When CaLaAsS (R3m) is calculated with WC, the theoretical band gap Eg is 0.60 eV.
When BeZn2Te3 (Imm2) is calculated with PBEsol, the theoretical band gap Eg is 1.88 eV.
When AlBNP (Pmc2_1) (under biaxial strain of +1% in the (001) plane) is calculated with r2SCAN, the theoretical band gap Eg is 1.07 eV.
We ran r2SCAN on AgAu2Al (P6_3/mmc) and found that its theoretical band gap Eg is 0.00 eV.
We ran HISS+SOC on ZnIn6SiN8 (P-42m) and found that its theoretical band gap Eg is 1.61 eV.
In the lab, unstrained SiC (8H, P63mc) shows a band gap of 2.86 eV (indirect, exciton gap). We ran HSE06 on 8H-carborundum (under uniaxial strain of -1.5% in the [0001] direction) and found that its theoretical band gap Eg is 2.60 eV.
We ran HSE06 on CrSnO4 (P2_13) (fixed WSnO4 cell) and found that its theoretical band gap Eg is 3.35 eV.
Experimentally, unstrained YTaO4 (phase not stated) has an optical gap of 5.1 eV (absorbance spectrum). We ran HSE06 on yttrium orthotantalate (Cmc2_1) (fixed LaTaO4 cell) and found that its theoretical band gap Eg is 5.05 eV.
Measurements on CoPS (pyrite-type derivative, tetragonal) find a band gap of 0.4 eV (298 K). We ran HSEsol on pyrite-type cobalt phosphosulphide and found that its theoretical band gap Eg is 2.07 eV.
Experiment gives unstrained FeCo2Ga (Fm-3m) a band gap of 0 eV (metallic, no gap). We ran optB86b-vdW on FeCo2Ga (Fm-3m) (+2.4% biaxial strain in the (001) plane) and found that its theoretical band gap Eg is 0.00 eV.
When TiTaAlC (P63mc) is calculated with HSE06, the theoretical band gap Eg is 0.00 eV.
When NbVO5 (Ama2) is calculated with DD-PBE0, the theoretical band gap Eg is 4.65 eV.